{"formula": "VZr2HfS8", "sg": "P-4m2", "xc": "GGA-PBE", "highest spin magnetic moment among all atomic sites [μB]": 1.372}
{"formula": "CsFe3F10", "sg": "Pma2", "xc": "r²SCAN", "highest spin magnetic moment among all atomic sites [μB]": 4.270}
{"formula": "KFeCl4", "sg": "P21/c", "case": "spins ferromagnetic", "xc": "r²SCAN", "highest spin magnetic moment among all atomic sites [μB]": 3.906}
{"formula": "CuCrO2 (copper(I) chromite)", "sg": "C2/m", "xc": "mBJ", "highest spin magnetic moment among all atomic sites [μB]": 2.716, "measured": "CuCrO2 (R-3m): ordered moment 2.8 μB (for Cr, give or take 0.2, the largest moment of an elliptical helix, at 5 K, by neutron diffraction, on a single crystal)"}
{"formula": "Mn5Ge2Si", "sg": "Pbam", "xc": "GGA-PBE", "highest spin magnetic moment among all atomic sites [μB]": 2.450}
{"formula": "CrFeCo6Si8", "sg": "R3", "xc": "GGA-PBEsol", "highest spin magnetic moment among all atomic sites [μB]": 0.483}
{"formula": "Mn2YNaO6", "sg": "P-6m2", "xc": "GGA-PBE", "highest spin magnetic moment among all atomic sites [μB]": 2.676}
{"formula": "rutile-type iron difluoride", "case": "sheared by +3.38% between the [110] and [001] axes", "xc": "GGA-PBEsol", "highest spin magnetic moment among all atomic sites [μB]": 3.499, "measured": "unstrained FeF2 (rutile, P42/mnm): ordered moment 3.93 μB (single crystal, for Fe, high-energy nonresonant magnetic x-ray diffraction)"}
{"formula": "Li3Co3TeO8", "sg": "C2/m", "xc": "PBE+U", "highest spin magnetic moment among all atomic sites [μB]": 3.030}
{"formula": "FeNa6B4O10", "sg": "P-1", "xc": "r²SCAN", "highest spin magnetic moment among all atomic sites [μB]": 3.660}
{"formula": "Bi2MnTe4", "sg": "R-3m", "xc": "r2SCAN0", "highest spin magnetic moment among all atomic sites [μB]": 4.534, "measured": "ordered moment 4.04 μB (for Mn, 10 K, neutron powder diffraction)"}
{"formula": "Cr2CdB2O7", "sg": "Pmn2_1", "xc": "PBE+U", "highest spin magnetic moment among all atomic sites [μB]": 2.960}
{"formula": "Fe2V4C", "sg": "Fd-3m", "xc": "GGA-PBE", "highest spin magnetic moment among all atomic sites [μB]": 0.000}
{"formula": "FeAgC2O6", "sg": "R-3", "case": "uniaxial [0001] strain of -1%", "xc": "PBE0", "remark": "not the ground state", "highest spin magnetic moment among all atomic sites [μB]": 4.122}
{"formula": "CrNaSe2", "sg": "R-3m", "case": "+2% (0001) biaxial strain", "xc": "PW91", "highest spin magnetic moment among all atomic sites [μB]": 3.332, "elastic strain energy [meV/atom]": 5.630, "mean biaxial stress (tension positive) [GPa]": 2.058, "measured": "unstrained CrNaSe2 (R-3m): ordered moment 2.36 μB (for Cr, powder neutron diffraction)"}
{"formula": "VOBr (vanadium(III) oxide bromide)", "case": "nanosheet, biaxial in-plane strain ε = +1.5%", "xc": "HSE", "highest spin magnetic moment among all atomic sites [μB]": 1.887}
{"formula": "NiMn2Li3O6", "sg": "C2/m", "xc": "PBE+U", "highest spin magnetic moment among all atomic sites [μB]": 3.580}
{"formula": "Sr2MnCu2O5", "sg": "Cmmm", "xc": "PBE+U", "highest spin magnetic moment among all atomic sites [μB]": 4.360}
{"formula": "MnZnSe2", "sg": "P3m1", "case": "-2.4% biaxial strain in the (11-20) plane", "xc": "GGA-PBE", "highest spin magnetic moment among all atomic sites [μB]": 4.225}
{"formula": "MnCd3SeTe3", "sg": "Amm2", "case": "at 4 GPa", "xc": "HSE", "highest spin magnetic moment among all atomic sites [μB]": 4.433}
{"formula": "alpha-manganese monotelluride", "sg": "P6_3/mmc", "case": "(0001) in-plane biaxial strain of -3%, no out-of-plane cell relaxation", "xc": "SCAN", "highest spin magnetic moment among all atomic sites [μB]": 4.080, "measured": "unstrained MnTe (NiAs type, P63/mmc): ordered moment 5 μB (for Mn)"}
{"formula": "NiNa2O2", "sg": "I4/mmm", "xc": "r²SCAN", "remark": "not the ground state", "highest spin magnetic moment among all atomic sites [μB]": 1.324}
{"formula": "hedenbergite (FeCaSi2O6)", "case": "ferromagnetic", "xc": "GGA-PBEsol", "highest spin magnetic moment among all atomic sites [μB]": 3.396}
{"formula": "CrGaS2Cl2", "case": "sheet", "xc": "PBEsol+U", "highest spin magnetic moment among all atomic sites [μB]": 3.207}